First-principles data

Q: What does DFT (LDA) give for Sn3SiGe4 (P-43m)?
A: The bulk modulus is 60 GPa.

Q: What does GFN1-xTB (tight binding) give for Ga4P3As (Cm)?
A: The elastic Debye temperature is 347.1 K.

Task: estimate the MS2 result for Cu2InAlO4 (C2/m).
Answer: electron effective mass 0.54 electron masses

Task: estimate the PBE+D3(BJ) result for GaBNP (P-6m2).
Answer: formation energy -0.06 eV per atom

Task: estimate the DFT-PBE result for WMoO6 (P4mm) (+0.75% biaxial strain in the (001) plane) (remark: doubtful).
Answer: shortest distance from O to its first shell of neighbours 1.717 Å

Q: What does DFT-PBE give for pyrochlore cadmium pyroantimonate (-3% biaxial strain in the (001) plane, other dimensions held)?
A: The calculated band gap is 0.74 eV.

Task: estimate the PBE+D3 result for zinc-blende InSb (F-43m) (+1% uniaxial strain along [111]).
Answer: calculated band gap 0.00 eV
Experiment gives unstrained InSb (sphalerite, F-43m) a band gap of 0.18 eV (at Γ).

Q: What does DFT (LDA) give for a sheet of SnSe (+0.75% biaxial strain in its plane)?
A: The electron affinity is 3.79 eV.

Q: What does PET-OMat-S (machine-learned potential) give for Ti2SiGe (Pmmm) (+1% biaxial strain in the (001) plane, other dimensions held)?
A: The energy relative to the unstrained cell is 3.248 meV/atom and the mean in-plane stress, positive in tension is 3.324 GPa.

Task: estimate the DFT-PBE result for YSc2AlN4 (Cm) (remark: doubtful: the gap is so narrow that the bands may be inverted).
Answer: electron effective mass 0.26 electron masses

Q: What does r2SCAN+rVV10 give for Al2B4N3As3 (Amm2)?
A: The hole mass (harmonic mean over directions) is 0.570 m_e.

Q: What does DFT-PBE give for anti-K2NiF4-type Sr4Sb2O?
A: The lowest optical phonon at the zone centre (negative if imaginary) is -46.15 cm⁻¹.

Q: What does DFT-PBEsol give for EuZn2Ge2 (P4/nmm) (+3% biaxial strain in the (110) plane)?
A: The strain normal to the (110) plane is -1.958 %.

Q: What does PBE+D3(BJ) give for NbWMo2S8 (Cm)?
A: The lattice constant a is 11.88 Å, the lattice constant b is 3.198 Å, the lattice constant c is 11.09 Å, the density is 5.785 g/cm³, the mean distance to the nearest neighbour is 2.406 Å and the β of the conventional cell is 98.86 °.

Q: What does DFT-PBEsol give for hexagonal cadmium selenide?
A: The shear modulus (Hill average) is 15.15 GPa, the Young's modulus (Hill average) is 41.47 GPa, the elastic constant C11 is 74.07 GPa, the elastic constant C12 is 45.24 GPa and the elastic constant C13 is 38.22 GPa.
Experimentally, CdSe (P63mc) has a shear modulus of 15.29 GPa (polycrystal, 295 K, from pulse-echo speeds of sound), a Young's modulus of 50 GPa, a C11 of 74 GPa (hexagonal, class 6mm), a C12 of 45.2 GPa and a C13 of 39.3 GPa (at room temperature, on a single crystal).

Task: estimate the DFT-PBEsol result for a nanosheet of CrCl3 (chromium trichloride) (+1.5% biaxial strain in its plane).
Answer: ionization energy 6.51 eV

Q: What does DFT-PBE give for PbCd2Se3 (P-3m1)?
A: The shear modulus (Hill average) is 24.61 GPa, the Young's modulus (Hill average) is 64.30 GPa, the elastic constant C11 is 86.60 GPa, the elastic constant C12 is 39.16 GPa, the elastic constant C13 is 40.55 GPa and the elastic constant C33 is 85.09 GPa.

Q: What does PBE+D3(BJ) give for Be3CS (P3m1) (-3.6% biaxial strain in the (0001) plane) (remark: doubtful)?
A: The longest distance from Be to its first shell of neighbours is 2.351 Å.

Task: estimate the PBE+U result for Cs2AuMnF6 (Fm-3m).
Answer: volume 18.0 Å³ per atom

Task: estimate the DFT-PBE result for NbAs (niobium arsenide) (I4_1md) (-1.5% uniaxial strain along [100]) (remark: without LO-TO splitting).
Answer: highest zone-center phonon 264 cm⁻¹
Experiment gives unstrained NbAs (body-centred tetragonal, non-centrosymmetric (C4v), I41md) a highest zone-centre phonon of 275 cm⁻¹ (single crystal, 300 K, Raman spectroscopy).

Task: estimate the DFT-PBEsol result for ScAlNb2O8 (C222) (remark: doubtful).
Answer: electron effective mass 0.48 electron masses

Q: What does DFT-PBE give for Ca2WMoO8 (C2) (-3.6% uniaxial strain along [010], other dimensions held)?
A: The mean distance to the nearest neighbour is 1.904 Å, the shortest distance from W to its first shell of neighbours is 1.808 Å and the longest distance from W to its first shell of neighbours is 1.887 Å.

Task: estimate the DFT-PBEsol result for CdZnF4 (Cmmm) (-3% uniaxial strain along [100]).
Answer: calculated band gap 2.82 eV

Task: estimate the DFT (LDA) result for ScGa2PO7 (Cm) (-0.75% uniaxial strain along [010]).
Answer: lattice constant a 6.472 Å, lattice constant b 7.587 Å, lattice constant c 5.376 Å, density 4.349 g/cm³, mean distance to the nearest neighbour 1.709 Å and shortest distance from P to its first shell of neighbours 1.522 Å